Computed values

r2SCAN predicts that pyrite-type iron ditelluride (Pa-3) has a density of states within about 0.4 eV of the Fermi energy of 0.979 states/eV per atom.
PBEsol gives Sr2OPo (P4/nmm) a CBM effective mass of 0.31 m₀.
PBEsol predicts that a (110)-oriented surface of Co2Pd2Ni (I4mm) (3.7 Å thick film) has a density of states within about 0.2 eV of the Fermi energy of 1.326 states/eV per atom, a spin polarization near E_F of -65.62 % and a maximum local spin moment of 1.984 μB.
r2SCAN predicts that a (001)-oriented surface of Ca8PN4 (F-43m) (10.5 Å thick film) has a density of states within about 0.2 eV of the Fermi energy of 0.176 states/eV per atom.
r2SCAN predicts that Zr2Pt2GaSb (I-42d) has a direction-averaged hole mass m_h (harmonic mean) of 0.524 m₀.
r2SCAN predicts that a (110)-oriented surface of FeB-type titanium monosilicide (Pnma) (7.9 Å thick film) has a specific surface energy of 1.91 J/m².
LDA gives a two-dimensional (2D) nanosheet of BiIn3Te6 (P2_1/m) (2L) a density of states within about 0.2 eV of the Fermi energy of 0.130 states/eV per atom.
TM gives Ti2ZnAl (P4/mmm) a density of states within about 0.4 eV of the Fermi energy of 0.932 states/eV per atom.
r2SCAN predicts that the neutral point defect V(B) (next to 2 N and 2 P) in B5N4P (Imm2) (cell size N_atoms = 70) has an average nearest-neighbor outward relaxation at the defect site of -0.040 Å and a largest displacement of a host atom of 0.288 Å.
bond-order (force field) gives SC16 GaAs (Pa-3) an average volume per atom of 20.6 Å3/atom. When GaAs (F-43m) is measured, the volume is 22.59 Å³/atom (diffraction).
rMS-RPBEl gives tavorite-type HFeSO5 (remark: not the ground state) a maximum local spin moment of 4.202 μB. Experimentally, HFeSO5 (Pnma) has an ordered moment of 4.55 μB (for Fe, 4.2 K, neutron powder diffraction).
HSE03 gives a two-dimensional (2D) nanosheet of BiSb2Te4 (R-3m) (layer number N = 1) a calculated band-gap energy of 0.00 eV.
rev-vdW-DF2 predicts that a sheet of HfSnS2Te2 (P2/m) (2 layers) has an energy of cleavage of 0.29 J/m².
r2SCAN gives the neutral point defect V(Ga) in Mg3Ga (Pmmn) (supercell of 32 atoms, under gallium-rich conditions) an E_form of 1.29 eV.
r2SCAN gives the point defect Sn(Si) (site 7 of 11) in Si11C3 (Cm) (1 of 33 replaced) a density of states within about 0.4 eV of the Fermi energy of 0.136 states/eV per atom.
PBEsol0 predicts that K2MgZrSe3S (Pm) (remark: doubtful: it includes the strain energy of another functional's geometry) has a formation energy referenced to the P2/m phases of K2MgZrS4 and K2MgZrSe4 of 0.754 meV/atom.